Computed values

r2SCAN predicts that Ca₄GeO₈Si in Cmmm, no. 65 has a calculated lowest direct bandgap of 4.754 eV.
HSE06+D3(BJ) gives C₂H₈ClN₅O in P-1, no. 2 (-4.5% [001] uniaxial strain) a calculated lowest direct bandgap of 6.034 eV.
rVV10 gives C₂₂H₂₄S₂ in P-1, no. 2 (at 2 gigapascals) a calculated lowest direct bandgap of 2.389 eV.
GW (G₀W₀@r2SCAN) predicts that lead tin mercury sulfide (Pb₃SnHgS₅) in R3m, no. 160 has a calculated lowest direct bandgap of 0.749 eV.
HSE06 predicts that Be₂Mg₃Se₂Te₃ in Imm2, no. 44 has a calculated lowest direct bandgap of 2.902 eV.
HSE06 predicts that Br₂Cl₄HfRb₂ in C2/m, no. 12 (fixed Cs₂HfCl₄Br₂ cell) has a calculated lowest direct bandgap of 5.085 eV.
DSH gives cinnabar-type mercuric oxide ((10-10)-plane biaxial strain: -1.5%) a calculated lowest direct bandgap of 3.291 eV.
SCAN predicts that As₄BeMgPbSn in C2, no. 5 has a calculated lowest direct bandgap of 0.267 eV.
HSE06+D3 predicts that CO2 in R-3c (at 1 GPa) has a calculated lowest direct bandgap of 8.579 eV.
PBEsol gives Ag₂HgS₄Si in Pmn2₁, no. 31 ((001)-plane biaxial strain: -4.5%) a calculated lowest direct bandgap of 0.472 eV.
HSEsol predicts that lanthanum yttrium lutetium oxide (La₃YLu₂O₉) in P3m1, no. 156 ((10-10)-plane biaxial strain: -3%) has a calculated lowest direct bandgap of 5.135 eV.
mTASK gives As₂K₂Si in Ibam, no. 72 a calculated lowest direct bandgap of 2.906 eV.
B1WC predicts that vanadium cobalt iridium silicide (V₂CoIrSi₂) in P-4m2, no. 115 (-1% [110] uniaxial strain) has a calculated lowest direct bandgap of 1.338 eV.
DD-r2SCANH predicts that BaSeI in Immm has a calculated lowest direct bandgap of 3.936 eV.
HSE06 predicts that BiInS₃Se₂Sn₂ in Cm, no. 8 has a calculated lowest direct bandgap of 0.646 eV and a 50th-percentile optical transition energy of 2.249 eV.
HISS+SOC gives lithium lutetium niobium oxide (LiLu₂NbO₆) in P2₁/c, no. 14 ((010)-plane biaxial strain: +0.8%) a calculated lowest direct bandgap of 6.084 eV.
HSE06 predicts that IPSr₂ in R-3m, no. 166 (fixed Sr₂AsI cell) has a calculated lowest direct bandgap of 2.586 eV, a directionally averaged hole effective mass (harmonic mean) of 0.803 m₀, an arithmetic mean of the Voigt and Reuss shear moduli of 16.79 GPa, an E_VRH of 41.15 GPa, a C11 of 55.63 GPa and a C12 of 13.17 GPa.
RS-DDH predicts that BrCsI₆ in C2/m, no. 12 has a calculated lowest direct bandgap of 2.169 eV.
DD-RSH-CAM gives BaSnO3 in R-3 (at 20 GPa) a calculated lowest direct bandgap of 6.599 eV. In the lab, BaSnO3 (cubic perovskite, Pm-3m) at ambient pressure shows a smallest direct gap of 3.57 eV (single crystal, 300 K, STEM-EELS).
r2SCAN+D3(BJ) gives Tl2O in R-3m a calculated lowest direct bandgap of 0.924 eV.
HSE12s predicts that cesium sodium phosphide (CsNa₂P) in R3m, no. 160 has a calculated lowest direct bandgap of 0.634 eV.
HSE06+D3 predicts that indium monosulfide (InS) in P6₃/mmc, no. 194 (at 4 gigapascals) has a calculated lowest direct bandgap of 1.900 eV and a directionally averaged hole effective mass (harmonic mean) of 0.352 m₀. When InS (orthorhombic, Pnnm) at ambient pressure is measured, the smallest direct gap is 2.58 eV (single crystal, 10 K, optical absorption).
HSE06+D3(BJ) gives FI₃Sn in Pnma, no. 62 (at 4.5 gigapascals) a calculated lowest direct bandgap of 1.034 eV and a directionally averaged hole effective mass (harmonic mean) of 0.475 m₀.
TASK gives methane (CH₄) in I-43m, no. 217 (at 1 gigapascals) a calculated lowest direct bandgap of 11.39 eV.
HSE06 gives HgMg₂SSe₂ in Cmc2₁, no. 36 a calculated lowest direct bandgap of 2.578 eV.
HSE06 predicts that scandium gallium nitride (Sc₅GaN₆) in C2/m, no. 12 ((001)-plane biaxial strain: +3%) has a calculated lowest direct bandgap of 2.358 eV, a directionally averaged hole effective mass (harmonic mean) of 0.409 m₀ and a direction-averaged in-plane stress σip (positive for tension) of 13.85 GPa.
HSE06 predicts that Mo₃S₂Te₆W in Imm2, no. 44 ((010)-plane biaxial strain: +1.5%) has a calculated lowest direct bandgap of 0.712 eV.
HSEsol predicts that copper cobalt tin selenide (CuCoSnSe₄) in Imma, no. 74 ((001)-plane biaxial strain: +1%) has a calculated lowest direct bandgap of 0.751 eV.
MS2 gives LaCoO3 in R-3c (-0.5% biaxial strain in the (0001) plane) a calculated lowest direct bandgap of 1.069 eV. In experiments on unstrained LaCoO3 (rhombohedral distorted perovskite, R-3c), the band gap is 0.6 eV.
HSEsol gives silver yttrium sulfide (AgYS₂) in Amm2, no. 38 a calculated lowest direct bandgap of 2.647 eV.
HSEsol predicts that orthorhombic O₄SnW has a calculated lowest direct bandgap of 2.175 eV. As measured, O4SnW (β, cubic, P213) has a band gap of 2.6 eV.
PBEsol predicts that yttrium scandium gallium nitride (Y₃Sc₂GaN₆) in Pmm2, no. 25 (fixed Y₃Sc₂InN₆ cell) has a calculated lowest direct bandgap of 0.329 eV.